Computed values

SCAN run on BaSrMn2O6 [P-6m2], spins ferromagnetic (remark: doubtful: it includes the strain energy of another functional's geometry) finished: formation energy = -2.7 eV/atom
PBE+U run on FeHg3OF6 [P6_3mc] finished: formation energy = -1.7 eV/atom
MACE-MPA-0 (machine-learned potential) run on FeCoSi4 [Imma] finished: formation energy = -0.4 eV/atom
LDA run on η-Ta2N3 (remark: doubtful: it includes the strain energy of another functional's geometry) finished: formation energy = -1.5 eV/atom
PBE run on Ga3AlAs4 [P3m1] finished: formation energy = -0.4 eV/atom
PET-OMat-S (machine-learned potential) run on TiPt3Al8 [C222] finished: formation energy = -0.5 eV/atom
LDA run on Hg3Zn2S3Se2 [R3m] (remark: doubtful: it includes the strain energy of another functional's geometry) finished: formation energy = -0.5 eV/atom
r2SCAN run on bismuth tungsten oxide [Cmce] finished: formation energy = -1.8 eV/atom [expt.: Bi2WO6 (Pca21): formation enthalpy -1441 kJ/mol, or -1.659 eV/atom (oxide-melt solution calorimetry)]